With LDA, we obtain for In$_{4}$P$_{2}$AsSb (space group #156) a formation energy of -0.14 eV/atom. With HSE06, we obtain for CoV (space group #221) a net magnetic moment of 1.01 μB/atom. Calculations on InTe (indium monotelluride) (space group #42) with HSE06+D3(BJ) yield a calculated smallest direct gap of 1.073 eV. In the lab, InTe (I4/mcm) shows a band gap of 0.22 eV (polycrystal, optical absorption). With rVV10, we obtain for PtSnHfSe$_{5}$S (space group #1) a calculated band gap of 0.39 eV. Calculations on La$_{2}$CaSe$_{3}$ (space group #164) with PET-OMat-S (machine-learned potential) yield a volume of 27.9 Å³/atom. With r²SCAN, we obtain for RbKI$_{2}$O$_{6}$ (space group #6) a volume of 18.2 Å³/atom. Calculations on AgIrHfSc (space group #216) with mBEEF yield a calculated band gap of 0.00 eV. Calculations on GaRu$_{3}$NbTi (space group #38) (+3% uniaxial strain parallel to [001]) with rev-vdW-DF2 yield a density of states within about 0.2 eV of the Fermi level of 0.210 states/eV per atom.